Computed values

Cs₂AuMnBr₆ (space group I4/mmm) was studied in HSE06, where its cell volume per atom equals 35.8 Å^3/atom.

VZn₅Pt₃ (space group Imm2) was studied in MACE-MPA-0 (machine-learned potential), where its cell volume per atom equals 14.5 Å^3/atom.

As measured, TaNO (P21/c) has a volume of 10.66 Å³/atom (diffraction). Within r2SCAN, β-TaNO (space group P2₁/c) is found to have a cell volume per atom of 10.7 Å^3/atom.

NbWGe₄ (space group C2/m) was studied in r2SCAN, where its cell volume per atom equals 15.6 Å^3/atom.

Within r2SCAN, Y₂ScAg (space group P4/mmm) is found to have a cell volume per atom of 26.6 Å^3/atom.

ScAgTe₂ (space group R3m) was studied in PBEsol, where its cell volume per atom equals 28.1 Å^3/atom.

Experimentally, Ag3Sn (Pmmn) has a volume of 18.49 Å³/atom (diffraction). Within PBEsol, orthorhombic Ag₃Sn is found to have a cell volume per atom of 18.2 Å^3/atom.

CaMnReO8 (space group Cm) was studied in rVV10, where its cell volume per atom equals 15.2 Å^3/atom.

Within PET-OMat-S (machine-learned potential), KRb₃Li₄Te₄ (space group I4mm) is found to have a cell volume per atom of 32.4 Å^3/atom.

Within r²SCAN+D3(BJ), HfTiZr₂S₈ (space group C2) is found to have a cell volume per atom of 21.7 Å^3/atom.

Within r2SCAN, Cd8Te3Se4S (space group P3m1) is found to have a cell volume per atom of 30.7 Å^3/atom.

Within r²SCAN+D3(BJ), SrCdAsI (space group R-3m) is found to have a cell volume per atom of 32.3 Å^3/atom.

Sn₄BiTe₅ (space group I4/m) was studied in PBEsol, where its cell volume per atom equals 31.4 Å^3/atom.

Ir₄Ag₃ (space group Fmmm) was studied in PBEsol, where its cell volume per atom equals 15.2 Å^3/atom.

Zr₂FeSi₂ (space group P4/mbm) was studied in r2SCAN, where its cell volume per atom equals 15.9 Å^3/atom.

Hf2N2O (space group P21/m) was studied in SevenNet-l3i5 (machine-learned potential), where its cell volume per atom equals 12.5 Å^3/atom.